Simulation summary

r2SCAN run on Mg4Zn4S5Se3 [P3m1] (remark: without LO-TO splitting) finished: ω_max(Γ) = 401 1/cm
r2SCAN run on La4Pd3PtBi4 [P-43m] (remark: without LO-TO splitting) finished: ω_max(Γ) = 143 1/cm
PET-MAD-S 1.6 (machine-learned potential) run on Sr2AlVO6 [Fm-3m] (remark: without LO-TO splitting) finished: ω_max(Γ) = 812 1/cm
r2SCAN run on HfPb2GeO8 [Imm2] (remark: without LO-TO splitting) finished: ω_max(Γ) = 750 1/cm
PBEsol run on CaZnO2 [Cmcm] (remark: without LO-TO splitting) finished: ω_max(Γ) = 622 1/cm
r2SCAN run on KIrS2 [R3m] (remark: without LO-TO splitting) finished: ω_max(Γ) = 348 1/cm
r2SCAN run on GeAs2 (germanium diarsenide) [Pa-3] (remark: without LO-TO splitting) finished: ω_max(Γ) = 258 1/cm
HISS run on Y2BiO2 [I4/mmm], under uniaxial strain of +4.5% in the [100] direction, other dimensions fixed (remark: without LO-TO splitting) finished: ω_max(Γ) = 528 1/cm
MACE-MPA-0 (machine-learned potential) run on ordered Ti2In0.5Ga0.5 [C2/m] (remark: without LO-TO splitting) finished: ω_max(Γ) = 249 1/cm
HSE06 run on Nb5VMo2 [C2] (remark: without LO-TO splitting) finished: ω_max(Γ) = 250 1/cm
PBEsol run on Ir3Ga [P4/mmm] (remark: without LO-TO splitting) finished: ω_max(Γ) = 213 1/cm
r2SCAN run on ZnMg3S3Se [R3m], in the unit cell of CdMg3S3Se (remark: without LO-TO splitting) finished: ω_max(Γ) = 371 1/cm
PBEsol run on ScNi2Si2 [I4/mmm] (remark: without LO-TO splitting) finished: ω_max(Γ) = 474 1/cm
PBEsol run on SnCd2SSe2 [P3m1] (remark: without LO-TO splitting) finished: ω_max(Γ) = 206 1/cm
PET-OMAD-S+D3(BJ) (machine-learned potential) run on SrCa2P2 [P-3m1] (remark: without LO-TO splitting) finished: ω_max(Γ) = 278 1/cm
r2SCAN run on V3Fe [Pm-3n], under biaxial strain of -2.25% in the (001) plane, other dimensions fixed (remark: without LO-TO splitting) finished: ω_max(Γ) = 391 1/cm
HSE06 run on Mg2Co3As [R-3m] (remark: doubtful: the run may have ended in a false, metastable or unconverged electronic or spin state; without LO-TO splitting) finished: ω_max(Γ) = 332 1/cm
PET-OMat-S (machine-learned potential) run on Mo3Rh [Fm-3m] (remark: without LO-TO splitting) finished: ω_max(Γ) = 173 1/cm
SG4 run on ordered GaP0.8Sb0.2 [R3m], under an applied pressure of 6 GPa (remark: without LO-TO splitting) finished: ω_max(Γ) = 401 1/cm
r2SCAN run on rock-salt baria [Fm-3m], under an applied pressure of 0.5 GPa (remark: without LO-TO splitting) finished: ω_max(Γ) = 109 1/cm; vs experiment: BaO (Fm-3m) at ambient pressure: highest zone-centre phonon = 146 cm⁻¹ (infrared TO mode)
r2SCAN run on Y2Co2RhSn [C2/m] (remark: doubtful: it relaxed to a cell whose proportions differ from the given one's by over 8%; without LO-TO splitting) finished: ω_max(Γ) = 251 1/cm
rigid-ion Morse (force field) run on high-pressure clinoenstatite (magnesium metasilicate) (remark: without LO-TO splitting) finished: ω_max(Γ) = 1006 1/cm; vs experiment: MgSiO3 (R-3): highest zone-centre phonon = 802 cm⁻¹ (powder, 293 K, Raman spectroscopy)
PET-OMat-S (machine-learned potential) run on Y4In3GaSe2 [Pm] (remark: without LO-TO splitting) finished: ω_max(Γ) = 221 1/cm
HSE03 run on Zr4GaGeC2 [P-6m2] (remark: without LO-TO splitting) finished: ω_max(Γ) = 578 1/cm
r2SCAN run on CaInSeS [R3m] (remark: without LO-TO splitting) finished: ω_max(Γ) = 222 1/cm
r2SCAN run on Ru3AlNi2 [P3m1] (remark: without LO-TO splitting) finished: ω_max(Γ) = 375 1/cm
PBEsol run on Cd2GeS4 [I-4], in the unit cell of Cd2GeSe4 (remark: without LO-TO splitting) finished: ω_max(Γ) = 348 1/cm
MACE-MPA-0 (machine-learned potential) run on Sc3CuAl3Si2 [P-62m] (remark: without LO-TO splitting) finished: ω_max(Γ) = 320 1/cm
r2SCAN run on Mg4CuGa [I422] (remark: without LO-TO splitting) finished: ω_max(Γ) = 272 1/cm
rev-vdW-DF2 run on ordered Sn0.5Si0.5Se2 [I-4] (remark: without LO-TO splitting) finished: ω_max(Γ) = 408 1/cm
HSE06 run on CsKNa2Te2 [P4mm], +2.4% biaxial strain in the (110) plane, other dimensions held (remark: without LO-TO splitting) finished: ω_max(Γ) = 170 1/cm
PET-OMat-S (machine-learned potential) run on Ti2InC MAX phase (remark: without LO-TO splitting) finished: ω_max(Γ) = 632 1/cm